We ran PBE+D3(BJ) on a freestanding sheet of ordered In0.5Ga0.5Te (double layer, interlayer rotation 180°, Te at the In top site) and found that its interlayer binding energy of the bilayer is 0.301 J m-2.

When MgCd3S4 (P-43m) is calculated with GLLB-SC, the reciprocal of the direction-averaged inverse hole effective mass is 0.519 m₀.

We ran GGA-PBE on InGa2AlAs2P2 (Pm) (superlattice, 2/2 stacking) and found that its reciprocal of the direction-averaged inverse hole effective mass is 0.171 m₀.

We ran PBE0@PBE on a sheet of InGaSeTe (two layers, parallel, Se over a hollow) and found that its calculated Eg^dir is 1.445 eV.

When MgZnSn2O6 (Pm) (superlattice, 1/1 stacking) is calculated with SevenNet-0+D3(BJ) (machine-learned potential), the isotropic shear modulus μ (Hill approximation) is 42.59 GPa, the E_Hill is 117.1 GPa, the Poisson's ratio (Voigt–Reuss–Hill average) is 0.375, the longitudinal sound velocity vl (polycrystalline) is 6.023 km s⁻¹, the transverse acoustic velocity vT in polycrystalline form is 2.694 km s⁻¹ and the Debye characteristic temperature from elastic data is 395.5 K.

When Ti2TaNbSi2Ge2 (Pmm2) (1 + 1 superlattice) is calculated with PET-OMat-S (machine-learned potential), the formation energy is -0.34 eV atom⁻¹.

We ran GGA-PBE on FeNiSeTe (P3m1) (superlattice, 3/3 stacking) and found that its net spin moment is 0.56 μ_B/atom.

When Zn4S2TeSe (P-4m2) (2 + 2 superlattice) is calculated with GGA-PBE, the reciprocal of the direction-averaged inverse hole effective mass is 0.326 m₀.

We ran PET-MAD-S 1.6 (machine-learned potential) on ScAlB2N4 (P3m1) (superlattice, 2/2 stacking) and found that its formation energy is -0.95 eV atom⁻¹.

We ran AM05 on ordered CdSe0.5Te0.5 (P-4m2) and found that its reciprocal of the direction-averaged inverse hole effective mass is 0.123 m₀.

When TiCl4 (P2/c) is calculated with PBE+D3(BJ) (remark: doubtful), the reciprocal of the direction-averaged inverse hole effective mass is 1.288 m₀.

We ran LDA on Pt2NiPdGe4 (Pm) (superlattice, 1/1 stacking) and found that its average volume per atom is 15.2 A^3/atom.

When SnGe3S2Te2 (Pm) is calculated with LDA (remark: doubtful), the me* is 0.17 m₀.

We ran MACE-MPA-0+D3(BJ) (machine-learned potential) on Li2SrNb2O7 (I4/mmm) and found that its average volume per atom is 12.0 A^3/atom. Experimentally, Li2SrNb2O7 (I4/mmm) has a volume of 11.76 Å³/atom (diffraction).

When a sheet of CoCl2 (two layers, turned 180°, Cl over a deeper Cl) is calculated with LDA+U, the net spin moment is 1.00 μ_B/atom.

We ran GGA-PBE on Au2CuPdIn3Sn (Pmm2) (3 + 3 superlattice) and found that its average volume per atom is 20.5 A^3/atom.